Calculated properties

When WC-type HfS [P$\bar{6}$m2, #187] is calculated with DFT (LDA), the volume is 16 Å³ per atom.
We ran DFT (LDA) on Sr$_3$NAs [Pm$\bar{3}$m, #221] and found that its volume is 25 Å³ per atom.
When CrSi$_2$ [P6$_4$22, #181] is calculated with DFT (LDA), the volume is 11 Å³ per atom. In the lab, it shows a volume of 12.02 Å³/atom (diffraction).
We ran DFT-r2SCAN on LuAuGe [P6$_3$mc, #186] (at 4 GPa) and found that its volume is 19 Å³ per atom. As measured, LuAuGe (P63mc) at ambient pressure has a volume of 19.68 Å³/atom (diffraction).
When HfNbC$_2$ [P4/mmm, #123] (1 + 1 superlattice) is calculated with DFT-PBEsol, the volume is 12 Å³ per atom.
We ran rev-vdW-DF2 on B11 TiAu and found that its volume is 17 Å³ per atom. As measured, TiAu (Pm-3m) has a volume of 17.23 Å³/atom (diffraction).
We ran DFT (LDA) on B2AsSb [R3m] (+1.5% uniaxial strain along [0001]) and found that its volume is 16 Å³ per atom.
When rocksalt NaBr (+1% biaxial strain in the (111) plane) is calculated with PET-MAD-S 1.6 (machine-learned potential), the volume is 27 Å³ per atom. When unstrained NaBr (Fm-3m) is measured, the volume is 26.64 Å³/atom (diffraction).
We ran PBEsol+D3 on hawleyite (CdS) (+1.2% biaxial strain in the (001) plane) and found that its volume is 24 Å³ per atom. In the lab, unstrained CdS (F-43m) shows a volume of 24.81 Å³/atom (diffraction).
When Pt [Fm$\bar{3}$m, #225] is calculated with DFT-PBEsol, the volume is 15 Å³ per atom. Experimentally, it has a volume of 15.08 Å³/atom (diffraction).
We ran PET-MAD-S 1.6 (machine-learned potential) on TaWGe [P3m1, #156] and found that its volume is 17 Å³ per atom.
We ran LAK on ordered ZnS$_{0.5}$Te$_{0.5}$ [P$\bar{4}$m2, #115] (+1.5% biaxial strain in the (001) plane) and found that its volume is 25 Å³ per atom.